Computed values

Co2FeAl [Fm-3m], -0.75% uniaxial strain along [111]
functional: EAM (force field)
strain-induced change in total energy: 0.553 meV/atom
applied uniaxial stress (σ > 0 for tension): -1.974 GPa

Hg6S5Se [#12]
functional: mTASK
calculated E_gap: 0.0 eV

ordered In0.25Ga0.75Te0.5S0.5 [#156]
functional: DFT-LDA
incompressibility: 31 GPa

NaMoTl2F6 [Fm-3m]
functional: DFT (PBEsol)
V/N: 16 Å3/atom
expt.: volume 16.17 Å³/atom (diffraction)

PtAuAgIn [P42/mmc]
functional: r2SCAN meta-GGA
density of states within about 0.2 eV of the Fermi energy: 0.334 states/eV per atom

NaLiCdSnTe4 [#82]
functional: SOGGA11
remark: doubtful: the cell and its end members may not have kept one structure
Na2CdSnTe4–Li2CdSnTe4 mixing energy (I-4 endmembers as reference): 3.226 meV/atom

PbCdSe2 [#26]
functional: r2SCAN meta-GGA
calculated E_gap: 1.5 eV

AlBN2 [#26], (001) plane strained biaxially by +1%
functional: CHGNet 0.3.0 (machine-learned potential)
V/N: 8 Å3/atom